Calculated properties

formula, space group, system, theory, calculated band gap [eV], expt.
tetragonal Ca2Mn2N, No. 123, -1% isotropic strain within the (001) plane, DFT-PBEsol, 0.00, -
rutile germanium oxide, -, "input structure in space group 58, Pnnm", PBE+D3(BJ), 1.42, "band gap = 4.68 eV (rutile, 10 K, optical absorption)"
K2TaNbSe6, Pmm2, -, DFT-PBE, 0.00, -
Sr3CoFe2O6, P4/mmm, -, DFT-HSE06, 0.00, -